First-principles data

| crystal | symmetry | case | method | remark | result | measured |
|---|---|---|---|---|---|---|
| YNiF5 | C2/c | - | r2SCAN meta-GGA | not the ground state | largest spin moment on one atom 1.766 μB | - |
| Ag6NiF8 | R-3 | - | HSE06 hybrid DFT | - | largest spin moment on one atom 1.776 μB | - |
| BaTiNiAs2 | I-4m2 | (100) surface plane, 6.0 Å thick | vdW-DF-cx | - | largest spin moment on one atom 0.888 μB | - |
| CmO2 | Fm-3m | - | HSE06 hybrid DFT | - | largest spin moment on one atom 5.878 μB | - |
| Mn3FeP2 | Pm | Cr replacing Fe, substituted fraction x = 1/4 | r²SCAN+rVV10 | doubtful | largest spin moment on one atom 3.674 μB | - |
| MoBr4 | C2/m | - | HISS | - | largest spin moment on one atom 0.937 μB | - |
| Ba2VO4 | I4/mmm | (001) surface plane, 19.9 Å thick | MS0 | - | largest spin moment on one atom 0.982 μB | - |
| europium(II) thiosilicate (Eu2SiS4) | P21/m | - | PBEsol+SOC | doubtful | largest spin moment on one atom 6.604 μB; largest orbital moment on one atom, in size 0.201 μB | - |
| RbSmC2O6 | C2/c | (001) surface plane, 6.7 Å thick | HISS | - | largest spin moment on one atom 4.893 μB | - |
| CeLuGa2O6 | R32 | - | r2SCAN meta-GGA | - | largest spin moment on one atom 0.969 μB; median energy of the optical transitions 9.325 eV | - |
| Cs2Bi2O5 | P1 | N replacing O (site 5 of 5), 5% N substitution | DD-r²SCANH | - | largest spin moment on one atom 0.449 μB | - |
| Rb2PuO2Cl4 | C2/m | - | r2SCAN meta-GGA | - | largest spin moment on one atom 1.622 μB | - |
| Cs3IrF6 | C2/m | neutral O interstitial, 30-atom cell | HSE06 hybrid DFT | doubtful: differences from other cells or methods may come from unequal k-meshes, smearings or other settings | largest spin moment on one atom 0.764 μB | - |
| Ba2MnS3 | Pnma | - | r²SCAN+rVV10 | not the ground state | largest spin moment on one atom 4.315 μB | ordered moment 3.38 μB (orthorhombic Pnma, single crystal, for Mn, 4 K, single-crystal neutron diffraction) |
| U4Si2Ge2O15N | P1 | - | PBEsol+SOC | doubtful: the moment doesn't fit the electron count, so bands are partly filled on this k-mesh | largest spin moment on one atom 1.505 μB; largest orbital moment on one atom, in size 2.095 μB | - |
| Cu4NiSi2S7 | P1 | - | HSE06 hybrid DFT | - | largest spin moment on one atom 1.456 μB | - |